First-principles data

Task: estimate the PET-OMat-S (machine-learned potential) result for a neutral N vacancy (site 1 of 2) in YHf5N6 (C2/m) (36-atom cell, from the pure elements).
Answer: E$_{f}$ 3.55 eV

Q: What does DFT-r2SCAN give for tetragonal Fe$_{2}$B (I4/mcm)?
A: The average DOS within approximately ±0.4 eV of the Fermi level is 0.488 states/eV per atom, the spin polarization near the Fermi level is -34.09 % and the largest local spin magnetic moment μ$_{spin}$ is 2.318 μ_B.
Measurements on it find an ordered moment of 1.9 μB (tetragonal CuAl2-type, for Fe).

Q: What does DFT-PBEsol give for the (110) surface of Ba2SrMg (P4mm) (9.0 Å film)?
A: The average DOS within approximately ±0.2 eV of the Fermi level is 1.479 states/eV per atom.

Task: estimate the PET-OMat-S (machine-learned potential) result for a neutral vacant Te site (Vac$_\text{Te}$) (site 4 of 6) in orthorhombic MgCd$_{2}$Zn$_{3}$Te$_{6}$ (Pmm2) (relative to the pure elements, supercell of 24 atoms).
Answer: E$_{f}$ 2.90 eV

Task: estimate the r2SCAN+rVV10 result for trigonal Co$_{2}$NiTe$_{6}$ (P$\bar{3}$1m).
Answer: formation enthalpy -0.21 eV atom⁻¹

Task: estimate the DFT-PBEsol result for a (100) film of IrZn8 (about 8 Å thick ({110} on the underlying cubic axes), with Ag for the outermost Zn).
Answer: mean distance to the closest neighbouring atom 2.598 Å, z$_{max}$ − z$_{min}$ of the atomic positions 6.963 Å and nearest-neighbor distance between a substituted site and the rest of the film 2.606 Å

Task: estimate the DFT-r2SCAN result for an O atom occupying a N lattice site (O$_\text{N}$) in monoclinic FeRhCo$_{2}$N (P2/m) (1/6 substitution).
Answer: substitutional energy -0.95 eV

Task: estimate the DFT-r2SCAN result for a Lu atom occupying an Y lattice site (Lu$_\text{Y}$) (site 2 of 2) in rhombohedral Y$_{3}$Sc$_{2}$Al$_{2}$N$_{7}$ (R$\bar{3}$m) (1/9 substitution).
Answer: unit-cell edge length a 3.227 Å, avg. dopant–NN distance (6 neighbors) 2.327 Å and ΔV/V (per-atom volumes) -0.540 %

Task: estimate the mBEEF result for the (110) face of tetragonal PdNi$_{3}$ (P4/mmm) (5.5-Å-thick slab).
Answer: average DOS within approximately ±0.2 eV of the Fermi level 1.051 states/eV per atom, spin polarization near the Fermi level -75.13 % and largest local spin magnetic moment μ$_{spin}$ 0.967 μ_B

Task: estimate the r2SCAN+rVV10+SOC result for monoclinic Bi$_{2}$SbGaTe$_{6}$ (Pm) (remark: doubtful: it includes the strain energy of another functional's geometry).
Answer: formation enthalpy -0.16 eV atom⁻¹

Q: What does DFT-r2SCAN give for the (010) face of monoclinic YC (C2/m) (7.0-Å-thick slab)?
A: The average DOS within approximately ±0.2 eV of the Fermi level is 0.589 states/eV per atom.

Task: estimate the r2SCAN-L result for a neutral vacant Si site (Vac$_\text{Si}$) in tetragonal Ti$_{2}$SiAs$_{3}$ (P$\bar{4}$m2) (relative to the pure elements, supercell of 24 atoms) (remark: doubtful: it includes the strain energy of another functional's geometry).
Answer: E$_{f}$ -0.52 eV

Q: What does MS2 give for rhombohedral Zr$_{3}$Ta$_{3}$Ir$_{2}$ (R32)?
A: The average DOS within approximately ±0.4 eV of the Fermi level is 0.809 states/eV per atom.

Task: estimate the DFT-r2SCAN result for a neutral Cd vacancy (site 1 of 2) in CdZn3O4 (Pm) (32-atom cell) (remark: doubtful: the moment doesn't fit the electron count, so bands are partly filled on this k-mesh).
Answer: total spin magnetic moment of the cell 1.749 μ_B and largest local spin magnetic moment μ$_{spin}$ 0.433 μ_B

Q: What does DFT (LDA) give for a (100) film of CaScSe2 (about 8 Å thick ({110} on the underlying cubic axes), with Ba for the outermost Ca)?
A: The average DOS within approximately ±0.2 eV of the Fermi level is 0.512 states/eV per atom.

Q: What does PET-OMAD-S (machine-learned potential) give for the (001) face of orthorhombic MgScGa (Pnma) (8.3-Å-thick slab)?
A: The surface energy is 1.27 J/m^2.